1. LiNbO3-type ZnGeO3 [R3c], -2% biaxial strain in the (10-10) plane: HSE06@PBE calculated E_gap 3.33 eV
2. wurtzite BP: PBE (remark: without LO-TO splitting) highest Γ-point phonon frequency 797 cm⁻¹ [experiment: BP (zinc blende, F-43m): highest zone-centre phonon = 794 cm⁻¹ (300 K, Raman scattering)]
3. AlFeGaPd [P4mm, No. 99]: LAK (remark: doubtful: it includes the strain energy of another functional's geometry) ΔH_f -0.21 eV per atom
4. ZrOS [P-4m2]: LDA (remark: doubtful) harmonic mean of the directional hole effective masses 3.433 m_0
5. Mg2TeS [P-4m2]: HSE06 calculated E_gap 2.47 eV
6. GaAlS3 [Cm]: HSE06@PBE calculated E_gap 2.22 eV
7. trigonal CTi₂ [R-3m, No. 166]: LDA calculated E_gap 0.00 eV
8. Ga₃O₇P [R3m, No. 160], biaxially strained by +1% in the (0001) plane: PBE calculated minimum direct band gap 3.001 eV
9. Li₂NbO₆Ta [R-3, No. 148]: r2SCAN lowest optical phonon frequency at Γ (imaginary shown as negative) -114.6 cm⁻¹, one-third of the trace of the high-frequency dielectric tensor 5.291, isotropically averaged refractive index n(λ → ∞) 2.300, n_e − n_o 0.092
10. V2CoBC [Pnnm]: PBE ΔH_f -0.41 eV per atom
11. ordered Ni₃Ge₀.₅Si₀.₅ [P4/mmm, No. 123], biaxially strained by -3.6% in the (001) plane: PET-OMat-S (machine-learned potential) average volume per atom 10.6 Å³ per atom
12. LuO₇ScSi₂ [C2, No. 5], biaxially strained by +0.8% in the (010) plane: PBE (remark: doubtful) harmonic mean of the directional hole effective masses 2.245 m_0